With HSE06 hybrid DFT, we obtain for trigonal PbGe$_{2}$O$_{6}$ (P-31m) a calculated E$_{g}$ of 1.76 eV. Calculations on C15 PrMg$_{2}$ with r2SCAN meta-GGA (remark: 4f levels left out) yield a calculated E$_{g}$ of 0.00 eV. With HSE06 hybrid DFT, we obtain for orthorhombic thallium metavanadate (TlVO$_{3}$) (Pbcm) a calculated E$_{g}$ of 3.88 eV. Calculations on Ba2AgInTe4 (I-42m) with r2SCAN meta-GGA yield a calculated E$_{g}$ of 1.38 eV. With GGA-PBE, we obtain for hexagonal KY$_{2}$Ga$_{6}$ (P6/mmm) a calculated E$_{g}$ of 0.00 eV. With r2SCAN meta-GGA, we obtain for NiIrGaGe (R3) a calculated E$_{g}$ of 0.00 eV. With r2SCAN meta-GGA, we obtain for Ca5Pt2As (I4/mcm) a calculated E$_{g}$ of 0.00 eV. With HSE06 hybrid DFT, we obtain for tetragonal Cs$_{3}$Cd$_{2}$Cl$_{2}$F$_{5}$ (I4/mmm) a calculated E$_{g}$ of 5.06 eV. With DD-RSH-CAM with spin-orbit coupling, we obtain for alpha-CsCl (Pm-3m) a calculated E$_{g}$ of 8.56 eV. As measured, CsCl (Pm-3m) has a band gap of 8.3 eV (CsCl type, mostly low-temperature values). Calculations on trigonal Pb$_{2}$SeCl$_{2}$ (P-3m1) with HSE06 hybrid DFT yield a calculated E$_{g}$ of 2.19 eV. Calculations on monoclinic CoAl$_{3}$O$_{6}$ (Pc) with HSE06 hybrid DFT yield a calculated E$_{g}$ of 4.16 eV. With HSE06 hybrid DFT, we obtain for NbBO4 (I41/amd) a calculated E$_{g}$ of 4.27 eV. Calculations on AuCu3-type YIn3 (Pm-3m) with GGA-PBE yield a calculated E$_{g}$ of 0.00 eV. Experimentally, it has a band gap of 0 eV (a metal, no gap). Calculations on tetragonal Tl$_{2}$SrTa$_{2}$O$_{7}$ (I4/mmm) with HSE06 hybrid DFT yield a calculated E$_{g}$ of 3.03 eV. Calculations on ZrTi2Al (Cmcm) with r2SCAN meta-GGA yield a calculated E$_{g}$ of 0.00 eV. Calculations on monoclinic titanium pyrophosphate (TiP$_{2}$O$_{7}$) (P2$_{1}$) with HSE06 hybrid DFT yield a calculated E$_{g}$ of 4.73 eV.